Calculated properties

Q: What does isotropic Eliashberg theory in PBEsol give for Sc2TaMoC4 in P63/mmc?
A: The superconducting Tc within the isotropic approximation to Eliashberg theory is 10.7 K.

Task: estimate the isotropic Eliashberg theory in PBEsol result for Nb6PtCd in Pm-3.
Answer: superconducting Tc within the isotropic approximation to Eliashberg theory 16.2 K

Q: What does isotropic Eliashberg theory in PBEsol give for Cu2SeS in P-4m2?
A: The superconducting Tc within the isotropic approximation to Eliashberg theory is 1.7 K.

Q: What does isotropic Eliashberg theory in PBEsol give for Na2SrZn in P4mm?
A: The superconducting Tc within the isotropic approximation to Eliashberg theory is 0.0 K.

Q: What does isotropic Eliashberg theory in r2SCAN give for KRh2As2 in I4/mmm?
A: The superconducting Tc within the isotropic approximation to Eliashberg theory is 0.0 K.

Task: estimate the isotropic Eliashberg theory in PBEsol result for NaCu2S2 in P-3m1.
Answer: superconducting Tc within the isotropic approximation to Eliashberg theory 0.0 K

Task: estimate the isotropic Eliashberg theory in PBEsol result for beta-tin-type InSb.
Answer: superconducting Tc within the isotropic approximation to Eliashberg theory 4.2 K
When InSb (like A5) is measured, the superconducting temperature is 4.8 K (metastable, quenched from 170 kbar into liquid N2).

Q: What does isotropic Eliashberg theory in PBEsol give for LiY2MgRh8 in P-4m2?
A: The superconducting Tc within the isotropic approximation to Eliashberg theory is 7.7 K.

Q: What does isotropic Eliashberg theory in PBEsol give for BaCuS4 in P4/m?
A: The superconducting Tc within the isotropic approximation to Eliashberg theory is 0.0 K.

Task: estimate the isotropic Eliashberg theory in PBEsol result for Hf4RuPd in P4/mmm.
Answer: superconducting Tc within the isotropic approximation to Eliashberg theory 0.4 K

Task: estimate the isotropic Eliashberg theory in PBEsol result for LaAgSi2 in Cmcm.
Answer: superconducting Tc within the isotropic approximation to Eliashberg theory 0.0 K

Task: estimate the isotropic Eliashberg theory in PBEsol result for Sn2AsI2 in P-3m1.
Answer: superconducting Tc within the isotropic approximation to Eliashberg theory 3.5 K

Task: estimate the isotropic Eliashberg theory in PBEsol result for LaPtP in I4_1md.
Answer: superconducting Tc within the isotropic approximation to Eliashberg theory 0.9 K

Q: What does isotropic Eliashberg theory in PBEsol give for ScPtZn in Cmcm?
A: The superconducting Tc within the isotropic approximation to Eliashberg theory is 0.0 K.

Task: estimate the isotropic Eliashberg theory in PBEsol result for fluorite-type ScH2 in Fm-3m.
Answer: superconducting Tc within the isotropic approximation to Eliashberg theory 0.0 K

Q: What does isotropic Eliashberg theory in r2SCAN give for La3Mg2In in P-3m1?
A: The superconducting Tc within the isotropic approximation to Eliashberg theory is 2.0 K.

Q: What does isotropic Eliashberg theory in PBEsol give for NaIn4Pb3 in P-6m2?
A: The superconducting Tc within the isotropic approximation to Eliashberg theory is 5.0 K.

Task: estimate the isotropic Eliashberg theory in PBEsol result for SrPt3Ga2 in P6/mmm.
Answer: superconducting Tc within the isotropic approximation to Eliashberg theory 0.0 K

Q: What does isotropic Eliashberg theory in PBEsol give for ZrBeSi in P6_3/mmc?
A: The superconducting Tc within the isotropic approximation to Eliashberg theory is 0.0 K.

Task: estimate the isotropic Eliashberg theory in PBEsol result for CaIrSi3 in I4mm.
Answer: superconducting Tc within the isotropic approximation to Eliashberg theory 2.1 K
Measurements on it find a superconducting temperature of 3.6 K (from the specific heat's onset, on a multiphase polycrystal).

Task: estimate the isotropic Eliashberg theory in PBEsol result for L12 HfAl3 in Pm-3m.
Answer: superconducting Tc within the isotropic approximation to Eliashberg theory 0.1 K

Q: What does isotropic Eliashberg theory in PBEsol give for BaPdPtIn2 in I4mm?
A: The superconducting Tc within the isotropic approximation to Eliashberg theory is 0.2 K.

Task: estimate the isotropic Eliashberg theory in PBEsol result for Pt5AlP in P4/mmm.
Answer: superconducting Tc within the isotropic approximation to Eliashberg theory 0.0 K

Task: estimate the isotropic Eliashberg theory in PBEsol result for LiHf2Re in Fm-3m.
Answer: superconducting Tc within the isotropic approximation to Eliashberg theory 0.6 K